Simulation summary

When HfZrPtP (P21/m) is calculated with MACE-MPA-0 (machine-learned potential) (remark: without LO-TO splitting), the highest zone-center phonon is 282 cm⁻¹.

We ran DFT (PBE) on Rb2Sn2H5Br (P4/mmm) (external pressure of 4 GPa) and found that its volume is 19 Å³ per atom.

As measured, unstrained ZnTe (zinc blende, F-43m) has a highest zone-centre phonon of 177 cm⁻¹ (single crystal, 300 K, off-resonance Raman). When ZnTe (F-43m) (-1.2% biaxial strain in the (001) plane) is calculated with BLYP+D3 (remark: without LO-TO splitting), the highest zone-center phonon is 184 cm⁻¹.

We ran DFT (r2SCAN) on the Fe-Co-Pd compound Fe4Co3Pd (Cmmm) and found that its volume is 12 Å³ per atom.

When SnSiC2 (P63mc) is calculated with HSE06@PBE, the theoretical band gap is 2.4 eV.

We ran DFT (PBEsol) on MgZn2SeTe2 (Imm2) (-0.8% biaxial strain in the (001) plane) and found that its lattice constant a is 4.219 Å, its lattice constant b is 4.252 Å, its lattice constant c is 18.30 Å, its density is 4.950 g/cm³, its mean distance to the nearest neighbour is 2.568 Å and its shortest distance from Te to its first shell of neighbours is 2.613 Å.

We ran DFT (PBE) on TaNb3P4 (Pm) (-0.5% uniaxial strain along [001]) and found that its volume is 17 Å³ per atom.

Measurements on unstrained AgNO2 (Imm2) find a volume of 14.10 Å³/atom (diffraction). We ran rev-vdW-DF2 on silver nitrite (AgNO2) (Imm2) (uniaxial strain ∥ [100]: +1.2%) and found that its volume is 14 Å³ per atom.

When YGe2SbTe5 (P3m1) (external pressure of 2 GPa) is calculated with DFT (LDA), the hole mass (harmonic mean over directions) is 0.102 m_e.

When Si3Ge2Sn (P3m1) (-1% uniaxial strain along [1-100]) is calculated with DFT (PBE), the volume is 24 Å³ per atom.

Experiment gives unstrained KNO3 (Pnma) a volume of 15.96 Å³/atom (298 K, diffraction). We ran DFT (LDA) on KNO3 phase IV (Pnma) (+1% biaxial strain in the (001) plane) and found that its volume is 14 Å³ per atom.

We ran rigid-ion Morse (force field) on ordered Sn0.5Si0.5O2 (Cmmm) ((001) in-plane biaxial strain of +2.4%) (remark: without LO-TO splitting) and found that its highest zone-center phonon is 889 cm⁻¹.